Calculated properties

Formula, Symmetry, System, Theory, Remark, Result, measured
hexagonal CsK2Cr2F9, P-62c, -, PBE+U, -, volume 17.5 Å³ per atom, -
HfSnGeSi3N8, Pm, at 3 GPa, GGA-PBE, -, volume 12.6 Å³ per atom, -
trigonal GaAl2P3, P3m1, -, GGA-PBE, -, elastic constant C33 163.2 GPa; elastic constant C44 42.74 GPa, -
trigonal BiSb5Te6, P3m1, +2.4% biaxial strain in the (0001) plane, PBE+D3(BJ), -, lattice constant a 4.421 Å; lattice constant c 22.83 Å; density 6.804 g/cm³; mean distance to the nearest neighbour 3.055 Å; shortest distance from Te to its first shell of neighbours 3.034 Å; longest distance from Te to its first shell of neighbours 3.410 Å, -
WMoO6, P4212, -, PET-MAD-S 1.6 (machine-learned potential), without LO-TO splitting, highest zone-center phonon frequency 1029 cm⁻¹, -
trigonal Ge2SbGaTe5, P3m1, "+1% biaxial strain in the (0001) plane, other dimensions held", rev-vdW-DF2, -, "density of states within about 0.2 eV of the Fermi level 0.296 states/eV per atom; energy relative to the unstrained cell 1.497 meV/atom; mean in-plane stress, positive in tension 0.955 GPa", -
hexagonal Pt2Si, P63/mmc, at 20 GPa, GGA-PBEsol, -, density of states within about 0.2 eV of the Fermi level 0.458 states/eV per atom, -
hexagonal NaScNi4Si2, P-6m2, on the lattice of NaLaNi4Si2, GGA-PBEsol, -, density of states within about 0.2 eV of the Fermi level 0.594 states/eV per atom, -
ScSbSeTe2, -, two-dimensional crystal, GGA-PBEsol, -, formation energy -0.74 eV per atom, -
hexagonal InGaO3, -, -1% biaxial strain in the (0001) plane, GGA-PBEsol, -, lowest optical phonon at the zone centre (negative if imaginary) 81.97 cm⁻¹; mean electronic relative permittivity 4.492; long-wavelength refractive index (mean over directions) 2.119, -
monoclinic GeSiN2O, Cm, "-2.25% biaxial strain in the (001) plane, other dimensions held", GGA-PBE, -, "mean in-plane stress, positive in tension -6.330 GPa", -
monoclinic Ba2Bi2O2Se3, C2/m, -, GGA-PBEsol, -, lattice constant a 13.93 Å; lattice constant b 4.169 Å; lattice constant c 9.761 Å; density 6.790 g/cm³; mean distance to the nearest neighbour 2.488 Å; β of the conventional cell 123.9 °, -
HfSnSSe3, P3m1, -, r2SCAN+rVV10, -, volume 24.9 Å³ per atom, -
monoclinic HfSiO4, P2, "-2.25% uniaxial strain along [010], other dimensions held", r²SCAN, -, calculated band gap 5.18 eV, unstrained HfSiO4 (amorphous): band gap 6.0 eV
trigonal Hg6S3Te2Se, P31m, -, GGA-PBE, -, lowest optical phonon at the zone centre (negative if imaginary) 18.39 cm⁻¹, -
rhombohedral Ba2N, R-3m, -, DFT-LDA, -, formation energy -0.86 eV per atom, -
monoclinic Mg3SnO4, Cm, on the lattice of Mg3ZnO4, GGA-PBEsol, -, mean distance to the nearest neighbour 1.925 Å; mean distance from the Sn site to its 5 nearest neighbours 2.234 Å, -
orthorhombic ScCu6Al6, Immm, -, PBEsol+SOC, -, density of states within about 0.4 eV of the Fermi level 0.299 states/eV per atom, -
orthorhombic Cs2PbO3, Cmcm, +3% biaxial strain in the (001) plane, GGA-PBEsol, -, lattice constant a 11.61 Å; lattice constant b 7.991 Å; lattice constant c 5.997 Å; density 6.221 g/cm³; mean distance to the nearest neighbour 2.428 Å; shortest distance from Pb to its first shell of neighbours 2.059 Å, -
beta-Li3Sb, -, "+2.4% biaxial strain in the (111) plane, other dimensions held", GGA-PBE, -, "hole mass (harmonic mean over directions) 0.280 m_e; energy relative to the unstrained cell 5.317 meV/atom; mean in-plane stress, positive in tension 2.068 GPa", -
monoclinic ordered Ge0.125Si0.875, Pm, -, MACE-MPA-0 (machine-learned potential), -, volume 20.8 Å³ per atom, -
cubic RbAgF3, Pm-3m, started as Cmmm, DFT-LDA, -, density 5.389 g/cm³; mean distance to the nearest neighbour 2.305 Å; lattice constant a 4.257 Å; shortest distance from Ag to another atom 2.128 Å, -
SrBi2Te4, -, sheet, vdW-DF-C09, -, calculated band gap 1.28 eV, -
rhombohedral ordered AgTa0.5Nb0.5O3, R-3, -, mBJ, -, mean electron effective mass 0.59 electron masses, -
rhombohedral InGaZnO4, R3m, -1.5% uniaxial strain along [11-20], GGA-PBEsol, -, lattice constant a 3.321 Å; lattice constant c 25.91 Å; density 6.388 g/cm³; mean distance to the nearest neighbour 1.982 Å; shortest distance from Zn to its first shell of neighbours 1.970 Å; longest distance from Zn to its first shell of neighbours 1.992 Å, "InGaZnO4 (amorphous): density 5.9 g/cm³ (film, X-ray reflectivity)"
AgAu2N, P4/mmm, +1% biaxial strain in the (001) plane, PW91, without LO-TO splitting, highest zone-center phonon frequency 437 cm⁻¹, -
tetragonal RbBa4Sb3O, I4/mcm, -2% biaxial strain in the (001) plane, GGA-PBE, -, lattice constant a 8.873 Å; lattice constant c 16.86 Å; density 5.083 g/cm³; mean distance to the nearest neighbour 2.865 Å; shortest distance from O to its first shell of neighbours 2.547 Å; longest distance from O to its first shell of neighbours 2.547 Å, unstrained RbBa4Sb3O (I4/mcm): a = 8.937 Å (X-ray diffraction)
tetragonal ordered Mg0.25Hg0.25Zn0.5Te, P-4m2, -, PBE+D3(BJ), -, formation energy -0.40 eV per atom, -
rhombohedral ordered In0.5Ga0.5S0.25Se0.75, R3m, -, PBE+D3(BJ), -, lattice constant a 3.852 Å; lattice constant c 48.47 Å; density 5.104 g/cm³; mean distance to the nearest neighbour 2.542 Å; shortest distance from Se to its first shell of neighbours 2.501 Å; longest distance from Se to its first shell of neighbours 2.622 Å, -
rutile TiO2, -, -0.75% uniaxial strain along [001], WC, -, calculated smallest direct gap 1.807 eV, "unstrained TiO2 (rutile, P42/mnm): smallest direct gap 3.2 eV"
Ni3AuIn2, P-3m1, -, MACE-MPA-0 (machine-learned potential), without LO-TO splitting, highest zone-center phonon frequency 179 cm⁻¹, -
SnSi2O6, C222, -, GGA-PBEsol, doubtful, hole mass (harmonic mean over directions) 2.023 m_e, -